{"compound": "CuInAl", "space_group": "Ima2", "system": "Zn substituting for Al, 12.5% Zn", "method": "DFT (r2SCAN)", "a-axis lattice constant [Å]": 5.086, "b [Å]": 6.404, "cell length c [Å]": 6.255, "average of the 7 shortest interatomic distances from the doping site [Å]": 2.789, "relative variation of the volume per atom [%]": -0.124}
{"compound": "Ta2CSb2", "space_group": "R-3m", "method": "r2SCAN+D3(BJ)", "a-axis lattice constant [Å]": 3.230, "cell length c [Å]": 32.21, "ρ_calc [g/cc]": 10.57, "average nearest-neighbor distance [Å]": 2.501, "mean interlayer distance [Å]": 10.74}
{"compound": "YbAgGe", "space_group": "P-62m, No. 189", "method": "DFT (r2SCAN)", "remark": "doubtful", "a-axis lattice constant [Å]": 7.113, "cell length c [Å]": 4.231, "experiment": "a = 7.05, c = 4.14 Å (hexagonal ZrNiAl-type, 300 K, diffraction)"}
{"compound": "SrY2O4", "space_group": "Fd-3m, No. 227", "method": "hybrid DFT (HSE06)", "a-axis lattice constant [Å]": 9.762, "ρ_calc [g/cc]": 4.704, "average nearest-neighbor distance [Å]": 2.303, "mean bond length at the Sr site for 4-fold coordination [Å]": 2.403, "experiment": "SrY2O4 (Pnma): density 5.28 g/cm³ (ceramic, 298 K, bulk density of sintered sample, 98.8% dense)"}
{"compound": "ZnAl2SnN4", "space_group": "Pm, No. 6", "method": "DFT (r2SCAN)", "a-axis lattice constant [Å]": 5.280, "b [Å]": 3.237, "cell length c [Å]": 5.579}
{"compound": "HfCoGe2", "space_group": "P4/nmm, No. 129", "method": "DFT (r2SCAN)", "a-axis lattice constant [Å]": 3.773, "cell length c [Å]": 8.773, "ρ_calc [g/cc]": 10.18, "average nearest-neighbor distance [Å]": 2.536, "shortest nearest-neighbor distance [Å]": 2.342}
{"compound": "delafossite PdCoO2", "space_group": "R-3m", "system": "Au substituting for Co, 1 in 7", "method": "DFT (r2SCAN)", "a-axis lattice constant [Å]": 2.880, "cell length c [Å]": 17.91, "average of the 6 shortest interatomic distances from the doping site [Å]": 2.082, "relative variation of the volume per atom [%]": 4.825}
{"compound": "W2Se3Te", "space_group": "P1", "method": "r2SCAN+D3(BJ)", "a-axis lattice constant [Å]": 3.355, "b [Å]": 5.802, "cell length c [Å]": 13.85}
{"compound": "rock-salt TiC", "space_group": "Fm-3m", "method": "DFT-PBEsol", "a-axis lattice constant [Å]": 4.293, "experiment": "a = 4.326 Å"}
{"compound": "Sr2Au2Sb", "space_group": "Immm, No. 71", "method": "DFT (r2SCAN)", "a-axis lattice constant [Å]": 4.650, "b [Å]": 6.728, "cell length c [Å]": 8.819, "ρ_calc [g/cc]": 8.317, "average nearest-neighbor distance [Å]": 3.014, "shortest nearest-neighbor distance [Å]": 2.777}
{"compound": "CaPdAuAg", "space_group": "I-4m2, No. 119", "method": "DFT (r2SCAN)", "a-axis lattice constant [Å]": 4.231, "cell length c [Å]": 8.359}
{"compound": "InAsS3", "space_group": "Pnma, No. 62", "system": "Bi substituting for As (BiAs), 1 in 8", "method": "r2SCAN+D3(BJ)", "a-axis lattice constant [Å]": 9.447, "b [Å]": 3.715, "cell length c [Å]": 13.24, "average of the 3 shortest interatomic distances from the doping site [Å]": 2.682, "relative variation of the volume per atom [%]": 0.769}
{"compound": "RbTbS2", "space_group": "R-3m", "method": "DFT-PBEsol", "a-axis lattice constant [Å]": 4.039, "cell length c [Å]": 22.64, "experiment": "a = 4.08, c = 22.874 Å"}
{"compound": "Hf2Nb2TiC5", "space_group": "R3m", "system": "Mn substituting for Ti, 1 in 4", "method": "DFT (r2SCAN)", "a-axis lattice constant [Å]": 3.190, "cell length c [Å]": 38.96, "average of the 6 shortest interatomic distances from the doping site [Å]": 2.184, "relative variation of the volume per atom [%]": -0.508}
{"compound": "HfTi3C2N2", "space_group": "P4/mmm", "system": "Sn substituting for Ti (next to 4 C and 2 N), 1 in 12", "method": "DFT (r2SCAN)", "a-axis lattice constant [Å]": 4.418, "cell length c [Å]": 4.370, "average of the 6 shortest interatomic distances from the doping site [Å]": 2.251, "relative variation of the volume per atom [%]": 1.884}
{"compound": "USiS", "space_group": "P4/nmm, No. 129", "method": "DFT-PBEsol", "a-axis lattice constant [Å]": 3.712, "cell length c [Å]": 7.832, "experiment": "a = 3.767, c = 8.285 Å (diffraction)"}
{"compound": "1T'-TaTe2", "space_group": "C2/m", "method": "r2SCAN+D3(BJ)", "a-axis lattice constant [Å]": 14.81, "b [Å]": 3.660, "cell length c [Å]": 9.453, "lattice angle β of the conventional cell [degrees]": 111.3, "experiment": "a = 14.76, b = 3.63, c = 9.32 Å (X-ray diffraction at room temperature, on the paper's own axes)"}
{"compound": "NbRuRhAl", "system": "(110) film, about 8 Å thick", "method": "DFT-PBEsol", "a-axis lattice constant [Å]": 4.231, "b [Å]": 6.409, "average nearest-neighbor distance [Å]": 2.550, "geometric thickness (center to center of the outermost atoms) [Å]": 6.668}
{"compound": "Pt3TeSe5", "space_group": "R3, No. 146", "method": "r2SCAN+D3(BJ)", "a-axis lattice constant [Å]": 6.556, "cell length c [Å]": 15.63, "ρ_calc [g/cc]": 9.485, "average nearest-neighbor distance [Å]": 2.533, "mean interlayer distance [Å]": 5.210}
{"compound": "Ca3PtNi8", "space_group": "R-3m", "method": "DFT (r2SCAN)", "a-axis lattice constant [Å]": 4.966, "cell length c [Å]": 24.68}
{"compound": "Ca4Al3Si", "space_group": "Pmm2, No. 25", "method": "DFT (r2SCAN)", "a-axis lattice constant [Å]": 4.199, "b [Å]": 4.546, "cell length c [Å]": 11.42}
{"compound": "HfSn2S3Se3", "space_group": "P3m1, No. 156", "system": "Te substituting for S (TeS) (site 2 of 3), 1 in 12", "method": "r2SCAN+D3(BJ)", "a-axis lattice constant [Å]": 3.741, "cell length c [Å]": 18.48, "average of the 3 shortest interatomic distances from the doping site [Å]": 2.857, "relative variation of the volume per atom [%]": 2.288}
{"compound": "PdAg3", "space_group": "P6_3/mmc, No. 194", "system": "Pt substituting for Ag (PtAg), 1 in 18", "method": "DFT (r2SCAN)", "a-axis lattice constant [Å]": 5.713, "cell length c [Å]": 4.684, "average of the 12 shortest interatomic distances from the doping site [Å]": 2.844, "relative variation of the volume per atom [%]": -0.592}
{"compound": "TaNbMoAl9", "space_group": "Fmm2, No. 42", "system": "Ge substituting for Al (GeAl) (next to 8 Al, 2 Nb and 2 Ta), 1 in 27", "method": "DFT (r2SCAN)", "a-axis lattice constant [Å]": 5.403, "b [Å]": 8.446, "cell length c [Å]": 16.22, "average of the 12 shortest interatomic distances from the doping site [Å]": 2.818, "relative variation of the volume per atom [%]": -0.013}